Computed values

| formula | space group | expt. | method | calculated minimum direct band gap [eV] |
|---|---|---|---|---|
| half-Heusler LiZnAs | F-43m | band gap 1.51 eV | HSE06 hybrid DFT | 1.59 |
| Ce2O2Te | I4/mmm | band gap 2.1 eV (powder, diffuse reflectance) | HSE06 hybrid DFT | 2.70 |